Simulation summary

| crystal | space group | case | theory | remark | calculated band gap [eV] | experiment |
|---|---|---|---|---|---|---|
| zinc-blende AlAs | F-43m | - | RPBE | - | 1.62 | band gap = 2.17 eV (300 K) |
| calcite-type FeBO3 | R-3c | on the r2SCAN+U structure | HISS | - | 4.72 | - |
| half-Heusler CdLiP | - | on the r2SCAN structure | r2SCANh | - | 1.56 | band gap = 1.3 eV (half-Heusler) |
| orthorhombic I | Cmce | - | MS2 | - | 1.42 | band gap = 1.3 eV |
| KSbSe2 | P-1 | - | HSE06+D3 | - | 1.96 | - |
| pyrite-type MnSe2 | Pa-3 | on the r2SCAN structure | r2SCAN0 | - | 2.59 | - |
| Ho-211 (CuHo₂BaO₅) | - | - | r2SCAN0 | 4f levels left out | 5.27 | - |
| zircon VLuO₄ | - | - | PBE0 | - | 5.36 | band gap = 3.87 eV (luminescence excitation spectra) |
| olivine-type Cd₂GeO₄ | Pnma | on the r2SCAN structure | an optimally tuned hybrid with spin-orbit coupling | - | 3.61 | optical gap = 3.15 eV (taken as an indirect transition, at an unstated temperature, from photoelectrolysis spectra) |
| cubic Eu₃S₄ | I4̄3d | - | HSE06+D3 | - | 0.00 | optical gap = 1.7 eV (Th3P4 type, optical absorption edge) |
| tetragonal MoBaO₄ | - | on the r2SCAN structure | HISS | - | 6.31 | optical gap = 4.43 eV (at an unstated temperature, by optical absorption, on a single crystal) |
| monoclinic Na₆Si₃OS₈ | P2₁/c | - | DFT-r2SCAN | - | 4.07 | Na6Si3OS8 (monoclinic): band gap = 3.57 eV |
| chalcopyrite ZnGeAs₂ | I4̄2d | - | r2SCAN0 | - | 1.97 | band gap = 1.15 eV (chalcopyrite, at Γ) |
| hexagonal perovskite Ta₄Ba₅O₁₅ | - | - | r2SCAN0 | - | 5.73 | band gap = 4.5 eV (powder, diffuse reflectance) |
| 1T-PtS₂ | P3̄m1 | on the r2SCAN+rVV10 structure | DD-RSH-CAM with spin-orbit coupling | - | 1.15 | band gap = 0.95 eV (layer-type structure) |
| BaGa4Se7 | Pc | - | DFT-HSE06 | - | 2.57 | band gap = 2.73 eV |